Simulation summary

According to HSE06, monoclinic Mg₇H₁₂F₂ (No. 12) has a mean atomic volume of 15 Å³ per atom.

According to r2SCAN, monoclinic Sn₂ZrS₆ (No. 12) has a mean atomic volume of 24 Å³ per atom.

At the rev-vdW-DF2 level, defect chalcopyrite In₂CdTe₄ shows a mean atomic volume of 36 Å³ per atom. In the lab, In2CdTe4 (I-4) shows a volume of 34.10 Å³/atom (diffraction).

At the r2SCAN level, monoclinic AuSbTe (No. 12) shows a mean atomic volume of 26 Å³ per atom.

According to r2SCAN, tetragonal MnTlTe₂ (No. 119) has a mean atomic volume of 32 Å³ per atom.

According to r2SCAN+rVV10, rhombohedral SnCaTl₂S₃ (No. 160) has a mean atomic volume of 26 Å³ per atom.

At the r2SCAN level, rhombohedral Ag₃TiSc₂C₂ (No. 166) shows a mean atomic volume of 15 Å³ per atom.

According to r2SCAN+rVV10, orthorhombic Ti₃KO₅N (No. 63) has a mean atomic volume of 13 Å³ per atom.